Simulation summary

When CsK2AsO4 (space group I-42m) (-1% uniaxial strain along [110]) is calculated with hybrid DFT (HSE06), the mean transverse strain is 0.494 %. When Y2Co4Si3P (space group P4mm) (spins alternating (101) planes) is calculated with hybrid DFT (HSE06) (remark: doubtful: a missing or small moment may come from starting with too little spin, or none), the density of states within about 0.2 eV of the Fermi level is 0.237 states/eV per atom and the largest spin moment on one atom is 0.001 μB. We ran DFT (r2SCAN) on Ta3PtS4Te4 (space group R3m) and found that its density is 7.888 g/cm³, its mean distance to the nearest neighbour is 2.522 Å, its lattice constant a is 7.317 Å, its lattice constant c is 18.75 Å and its mean distance from the Ta site to its 3 nearest neighbours is 2.408 Å. When Al<sub>2</sub>BaO<sub>6</sub>Ti (space group R-3) is calculated with DFT (r2SCAN), the onset of strong absorption (10 per μm) is 4.040 eV, the reflectance at 589 nm is 10.43 %, the refractive index at 589 nm is 1.954, the extinction coefficient at 589 nm is 0.000, the refractive index at 193 nm is 2.174 and the extinction coefficient at 193 nm is 0.409. When Ag7Al (space group Fm-3m) is calculated with DFT (PBEsol), the energy of formation is -0.1 eV/atom. When wurtzite zinc sulfide (+3% equibiaxial strain in (11-20), other strain components zero) is calculated with CHGNet 0.3.0 (machine-learned potential), the lowest optical phonon at the zone centre (negative if imaginary) is 87.21 cm⁻¹. We ran B3PW91 on half-Heusler GePtTi (-1.2% equibiaxial strain in (110)) and found that its computed band gap is 2.0 eV. We ran r²SCAN+D3(BJ) on AuGaP<sub>2</sub>Se<sub>6</sub> (space group P-31c) and found that its energy of formation is -0.2 eV/atom. We ran DFT (PBEsol) on 413 MAX phase AlN<sub>3</sub>Ti<sub>4</sub> (-2.4% equibiaxial strain in (0001)) and found that its lattice constant a is 2.894 Å, its lattice constant c is 23.57 Å, its density is 5.058 g/cm³, its mean distance to the nearest neighbour is 2.145 Å, its shortest distance from N to its first shell of neighbours is 2.029 Å and its longest distance from N to its first shell of neighbours is 2.098 Å. In experiments on unstrained AlN3Ti4 (413 MAX phase, P63/mmc), the density is 4.7 g/cm³. In experiments on unstrained AlN3Ti4 (P63/mmc), a = 2.988 Å (powder, X-ray diffraction). We ran DFT (r2SCAN) on tetragonal rutile vanadium dioxide (-2.25% [110] uniaxial strain) and found that its volume is 10 Å³/atom. As measured, unstrained VO2 (P42/mnm) has a volume of 9.77 Å³/atom (diffraction). When lead thiosilicate (space group P2<sub>1</sub>/m) is calculated with PET-OMat-S (machine-learned potential), the lowest optical phonon at the zone centre (negative if imaginary) is -72.12 cm⁻¹. We ran DFT (PBEsol) on Hg<sub>3</sub>S<sub>6</sub>Se<sub>2</sub>Zn<sub>5</sub> (space group P3m1) (-1.6% equibiaxial strain in (0001)) and found that its energy relative to the unstrained cell is 4.142 meV/atom and its mean in-plane stress, positive in tension is -1.782 GPa. When CrMo<sub>2</sub>N<sub>5</sub>W<sub>2</sub> (space group P3m1) (ordering with P3m1 symmetry, 9% of pairs unlike) is calculated with TM, the density of states within about 0.4 eV of the Fermi level is 0.688 states/eV per atom. We ran hybrid DFT (HSE06) on Al<sub>5</sub>As<sub>2</sub>N<sub>3</sub> (space group C2) and found that its computed smallest direct gap is 1.980 eV. When Ta5Cr4Mo (space group P4/mmm) is calculated with DFT (PBEsol), the elastic constant C33 is 389.4 GPa, the elastic constant C44 is 50.91 GPa, the Poisson's ratio (Hill average) is 0.366, the longitudinal speed of sound in a polycrystal is 4.935 km/s, the transverse speed of sound in a polycrystal is 2.271 km/s and the elastic Debye temperature is 310.4 K. When Au2In2Sb (space group P3m1) (at 2 GPa) is calculated with WC, the density of states within about 0.2 eV of the Fermi level is 0.396 states/eV per atom. When B<sub>4</sub>In<sub>2</sub>P<sub>3</sub>Sb<sub>3</sub> (space group P3m1) is calculated with hybrid DFT (HSE06), the computed band gap is 0.0 eV. We ran PET-OMAD-S (machine-learned potential) on MoSi<sub>2</sub>Zr<sub>2</sub> (space group P4/mbm) (+5.4% shear deformation between [110] and [001]) and found that its energy relative to the unstrained cell is 17.77 meV/atom and its shear stress is 6.434 GPa. When θ-TaN (space group P-6m2) (-3.6% biaxial strain in the (10-10) plane) is calculated with hybrid DFT (HSE06) (remark: doubtful), the computed band gap is 0.3 eV. As measured, unstrained TaN (ε, hexagonal B35) has a band gap of 0 eV (a metal, no gap). We ran DFT (PBEsol) on CdI3 (space group C2) (+1.6% biaxial strain in the (100) plane) and found that its onset of strong absorption (10 per μm) is 2.172 eV, its reflectance at 589 nm is 29.81 %, its refractive index at 589 nm is 3.381, its extinction coefficient at 589 nm is 0.269, its refractive index at 193 nm is 2.157 and its extinction coefficient at 193 nm is 1.193. We ran N12 on B20 CoSi (space group P213) (+3% biaxial strain in the (110) plane) and found that its volume is 11 Å³/atom. When Pt<sub>3</sub>S<sub>5</sub>Se<sub>5</sub>Sn<sub>2</sub> (space group P3m1) (under an applied pressure of 2 GPa) is calculated with rev-vdW-DF2, the computed band gap is 0.0 eV. When BrCsFeI<sub>2</sub> (space group C2/m) (ferromagnetic alignment) is calculated with PBEsol+U, the computed band gap is 0.5 eV. We ran DFT (LDA) on CoZn3 (space group I4/mmm) and found that its volume is 12 Å³/atom.